Q: What does PBEsol give for Ti2VAlC2 (P63mc)?
A: The formation energy is -0.77 eV per atom.

Task: estimate the r2SCAN result for the barium zinc lanthanum oxide BaZnLa₂O₅ (#71).
Answer: volume 15.7 Å³ per atom
Experiment gives BaZnLa2O5 (I4/mcm) a volume of 15.38 Å³/atom (diffraction).

Task: estimate the PET-OMat-S (machine-learned potential) result for In2Al2As3Bi (Pmm2) (remark: without LO-TO splitting).
Answer: highest zone-center phonon 328 cm⁻¹

Task: estimate the HSE06 result for CsO3 (P21).
Answer: formation energy -0.37 eV per atom

Q: What does r2SCAN give for Ca2IrSi (Amm2)?
A: The electron-phonon coupling constant λ is 0.344 and the electrons' mean free path at 300 K is 8.238 nm.

Q: What does PBEsol give for gamma-trigermanium tetranitride (#227) (remark: doubtful: two programs disagree under PBEsol)?
A: The formation energy is -0.11 eV per atom.
In experiments on Ge3N4 (phase not stated), the formation enthalpy is -65.3 kJ/mol (298 K).

Q: What does vdW-DF give for nickel(II) metavanadate (#12)?
A: The magnetic moment is 0.22 μB per atom.

Q: What does HISS give for TlSiS₃ (#162)?
A: The theoretical band gap is 1.21 eV.

Q: What does r2SCAN give for CaZn4S4Se (R3m)?
A: The lowest optical phonon at the zone centre (negative if imaginary) is 14.99 cm⁻¹, the mean electronic relative permittivity is 5.226 and the long-wavelength refractive index (mean over directions) is 2.286.

Q: What does WC give for the Y-Zr-Ir-Al compound YZrIr₂Al (#22)?
A: The density of states within about 0.4 eV of the Fermi level is 0.712 states/eV per atom.

Task: estimate the HSE06 result for the cesium lithium iodide CsLiI₂ (#129) (-3% strain applied along the [001] axis).
Answer: theoretical band gap 4.88 eV

Q: What does r2SCAN give for Ca4ZnSe5 (I-4m2)?
A: The lowest optical phonon at the zone centre (negative if imaginary) is 25.07 cm⁻¹, the mean electronic relative permittivity is 4.143, the long-wavelength refractive index (mean over directions) is 2.035 and the birefringence (extraordinary less ordinary index) is -0.040.

Q: What does HSE03 give for MgSc2In (Fm-3m)?
A: The theoretical band gap is 0.00 eV.

Q: What does PBEsol+D3 give for Te₂As₂Se (#166)?
A: The elastic constant C44 is 42.28 GPa and the Poisson's ratio (Hill average) is 0.245.

Q: What does HISS give for vanadium disilicide (#70) (constrained to the TiSi₂ lattice)?
A: The theoretical band gap is 0.00 eV.
Measurements on unstrained VSi2 (P6222) find a band gap of 0 eV (a metal, no gap).

Task: estimate the r2SCAN+D3(BJ)+SOC result for the gallium aluminum arsenide Ga₃Al₂As₅ (#119).
Answer: volume 22.5 Å³ per atom

Task: estimate the r2SCAN+SOC result for Co3Ge (I4/mmm).
Answer: density of states within about 0.2 eV of the Fermi level 1.405 states/eV per atom, largest spin moment on one atom 1.624 μB and largest orbital moment on one atom, in size 0.073 μB

Task: estimate the LDA result for the cadmium lead fluoride CdPbF₆ (#148) (biaxial ε∥ = -1.5%, (0001) plane).
Answer: energy relative to the unstrained cell 0.865 meV/atom and mean in-plane stress, positive in tension -0.690 GPa

Q: What does rev-vdW-DF2 give for In₄N₂PAs (#156) (remark: doubtful: it includes the strain energy of another functional's geometry)?
A: The formation energy is 0.09 eV per atom.

Task: estimate the PBEsol result for InAl3Sb4 (I-42m) (-2% biaxial strain in the (100) plane).
Answer: lowest optical phonon at the zone centre (negative if imaginary) 48.45 cm⁻¹

Q: What does PBEsol give for zinc tin trioxide (#38)?
A: The lowest optical phonon at the zone centre (negative if imaginary) is -29.14 cm⁻¹.

Q: What does r2SCAN give for the scandium tantalum carbide Sc₂TaC₂ (#15)?
A: The volume is 14.6 Å³ per atom.

Q: What does PBEsol give for the hafnium titanium vanadium nitride HfTi₂VN₄ (#156)?
A: The volume is 9.6 Å³ per atom.

Task: estimate the PET-OMat-S (machine-learned potential) result for the Mn-Pd-Pb compound MnPd₂Pb (#225) (+2.4% biaxial (001) strain at constant perpendicular cell length).
Answer: lowest optical phonon at the zone centre (negative if imaginary) 69.98 cm⁻¹

Q: What does MACE-MPA-0 (machine-learned potential) give for the Zr-Nb-Al compound ZrNbAl₆ (#65)?
A: The bulk modulus is 132 GPa.

Task: estimate the HSE06 result for the Sc-Zr-Co compound Sc₂ZrCo₃ (#123).
Answer: volume 16.6 Å³ per atom

Q: What does PBEsol give for the cesium sodium tungsten chloride CsNaWCl₆ (#149)?
A: The bulk modulus is 12 GPa.

Task: estimate the DD-r2SCANH result for the scandium aluminum nitride ScAl₃N₄ (#38) (-2.4% axial strain along [010] at fixed cross-section).
Answer: theoretical smallest direct gap 5.070 eV

Q: What does HSE06+D3 give for SbSeCl (#12) (biaxial ε∥ = +3%, (100) plane)?
A: The lowest optical phonon at the zone centre (negative if imaginary) is -72.83 cm⁻¹.

Task: estimate the PBEsol result for Cu₂Ga₂STe₃ (#5) (+1.8% shear deformation between [100] and [010]) (remark: without LO-TO splitting).
Answer: highest zone-center phonon 307 cm⁻¹

Task: estimate the LDA result for the Pd-Au-In compound PdAuIn₂ (#225).
Answer: density of states within about 0.2 eV of the Fermi level 0.245 states/eV per atom and mean Fermi velocity 11.46 10⁵ m/s

Task: estimate the DSH result for α-diarsenic triselenide (remark: doubtful: the k-points may have missed a band edge, or a crossing of bands).
Answer: theoretical band gap 2.14 eV
As measured, As2Se3 (P21/c) has an optical gap of 2.0 eV (monoclinic, single crystal, 10 K, direct-transition fit to absorption edge).